Simulation summary

At the HSE level, InGa2Al2P5 (space group I-4m2) shows a formation energy of -0.55 eV/atom.
At the BEEF-vdW level, Zr4C2AsSe (space group P-6m2) shows a volume of 16.6 Å^3/atom.
At the GW (G0W0 from HSE06) level, AgAlSe2 (space group P3m1) (under uniaxial strain of -1.5% in the [1-100] direction) shows a theoretical band gap of 2.18 eV. Measurements on unstrained AgAlSe2 (I-42d) find a band gap of 2.55 eV.
According to r²SCAN, Al2B3N5 (space group Imm2) ((001) in-plane biaxial strain of -1%) has a minimum optical phonon frequency ω_min at the Γ point (imaginary modes negative) of 254.8 cm-1, a lattice thermal conductivity at 300 K, averaged over x, y and z of 111.1 W/m-K and a direction-averaged lattice contribution to the thermal conductivity at 300 K with every element isotopically pure of 115.7 W/m-K.
According to MS2, Cu4In3GaO8 (space group P-3m1) has a theoretical smallest direct gap of 1.228 eV.
At the PET-OMAD-S (machine-learned potential) level, MgBePH (space group P3m1) shows a stiffness matrix element C44 of 32.07 GPa, a Poisson's ratio (Hill) of 0.213, a polycrystalline longitudinal sound velocity of 7.584 km/s, a polycrystalline transverse sound velocity of 4.581 km/s and a θD from elastic constants of 663.2 K.
According to r²SCAN, Fe2CoMn3 (space group P2/m) (remark: not the ground state; doubtful) has a volumetric mass density of 9.150 g/cc, a mean nearest-neighbor separation of 2.417 angstrom, an a-axis length of 4.221 angstrom, a lattice constant b of 2.423 angstrom, a cell length c of 5.951 angstrom and a lattice angle β of the conventional cell of 90.40 degrees.
According to r²SCAN, MgCu2Ga (space group P4/mmm) ([100], [001] shear strain component = +3.6%) has a minimum optical phonon frequency ω_min at the Γ point (imaginary modes negative) of 87.81 cm-1.
According to vdW-DF2, Ruddlesden-Popper Rb3Cd2Cl7 (remark: without LO-TO splitting) has a highest-frequency Γ mode without LO–TO splitting of 236 cm-1.
According to r²SCAN, Pd2B (space group Pnnm) ((100) in-plane biaxial strain of -1.2%) has a D(E) averaged from about 0.2 eV below to about 0.2 eV above EF of 0.256 states/eV per atom, a strain energy per atom of 1.893 meV atom⁻¹ and a mean biaxial stress (tension positive) of -2.044 GPa.
According to GGA-PBEsol, Rh4PtAl5 (space group P4/mmm) has an incompressibility of 210 GPa.
According to GGA-PBEsol, Ba2Nb2O7 (space group C2/m) (under uniaxial strain of +1.5% in the [010] direction) has an ε(0) of 8.6.
According to vdW-DF-C09, ordered W0.5Mo0.5O2 (space group R3m) has a theoretical band gap of 0.47 eV.
At the r²SCAN+rVV10 level, Na2AuCoO4 (space group Cm) (-0.75% biaxial strain in the (100) plane) shows a highest spin moment of any atom of 1.616 μB, a strain energy per atom of 0.545 meV atom⁻¹ and a mean biaxial stress (tension positive) of -0.893 GPa.
According to HSE, HfNb3S6 (space group R-3) has an a-axis length of 9.268 angstrom, a cell length c of 17.05 angstrom, a volumetric mass density of 5.103 g/cc, a mean nearest-neighbor separation of 2.436 angstrom and a Nb–neighbour distance averaged over the 9 closest atoms of 2.738 angstrom.
At the GGA-PBEsol level, Cd2Pb2AsP2Sb (space group C2) shows a D(E) averaged from about 0.2 eV below to about 0.2 eV above EF of 0.070 states/eV per atom.
According to HSE, CsKH2S2 (space group Pm) has a theoretical band gap of 4.08 eV.
According to r²SCAN, BeCdHgS3 (space group Cm) has a me* of 0.19 m₀.
According to MS-PBEl, Ga3NP2 (space group Imm2) has a volume of 17.1 Å^3/atom.
At the GGA-PBEsol level, YZn2SbO6 (space group R3) shows a volume of 11.9 Å^3/atom.
According to SG4, In2AlN3 (space group P-3m1) ((0001) in-plane biaxial strain of -0.8%) has a strain energy per atom of 2.204 meV atom⁻¹ and a mean biaxial stress (tension positive) of -3.793 GPa.
At the GGA-PBEsol level, HfAgGa2 (space group P4/mmm) (in the NbAgGa2 lattice) (remark: doubtful) shows a mean magnitude of the group velocity on the Fermi surface of 7.104 10⁵ m/s.
According to LDA, Zn3SeTe2 (space group I-4m2) has a theoretical smallest direct gap of 0.895 eV.
At the r²SCAN level, Li4Br2IClF4 (space group Amm2) shows a volume of 18.1 Å^3/atom.